SrAsCl in Pnma | DFT-PBE | volume: 27 A^3/atom
Mn6As2Se3 in R3m | r2SCAN+rVV10 | volume: 19 A^3/atom
SrMnTc2O6 in R3 | r2SCAN+U | volume: 12 A^3/atom
Cu2Hg2Se2IBr in Pmma | HSE06+D3 | volume: 26 A^3/atom
YbNi2H6 in P6/mmm | DFT-r2SCAN | volume: 8 A^3/atom
La2PtAs in I41/amd | DFT-r2SCAN | volume: 29 A^3/atom
MgCu4As2 in R-3m | DFT-r2SCAN | volume: 15 A^3/atom
BiCuS2 in P3m1 | DFT-r2SCAN | volume: 22 A^3/atom [experiment: BiCuS2 (Pnma): volume 21.81 Å³/atom (diffraction)]
LuPO4 in P4/nbm | DFT-r2SCAN | volume: 10 A^3/atom [experiment: LuPO4 (I41/amd): volume 11.40 Å³/atom (diffraction)]
Rb2Co3F12 in P-1 | r2SCAN+U | volume: 16 A^3/atom
LiNbWO6 in P-421m | DFT-PBE | volume: 12 A^3/atom [experiment: volume 11.29 Å³/atom (diffraction)]
thenardite-type Cd2SiO4 | DFT-PBE | volume: 13 A^3/atom
NbMoF8 in Cmmm | DFT-r2SCAN | volume: 13 A^3/atom
CaVMoO6 in Cm | DFT-r2SCAN | volume: 13 A^3/atom
MnHfS2 in P63/mmc | DFT-r2SCAN | volume: 17 A^3/atom
Mn2V2O7 in P-31m | r2SCAN+U | volume: 15 A^3/atom [experiment: Mn2V2O7 (C2/m): volume 12.85 Å³/atom (diffraction)]
LuTeBr in P4/mmm | r2SCAN+rVV10 | volume: 32 A^3/atom
NaSnF3 in R3c | HSE06+D3 | volume: 16 A^3/atom
CeRuTe in F-43m | DFT-r2SCAN | volume: 24 A^3/atom
Ta5Ga3C in P63/mcm | DFT-PBE | volume: 15 A^3/atom
Cs8S3 in Pm-3m | DFT-PBE | volume: 54 A^3/atom
LiLuMo2O8 in P2 | r2SCANh | volume: 12 A^3/atom
hexagonal Na3Bi in P63/mmc | DFT-HSE06 | volume: 31 A^3/atom
NaNi5O6 in C2/m | DFT-r2SCAN | volume: 9 A^3/atom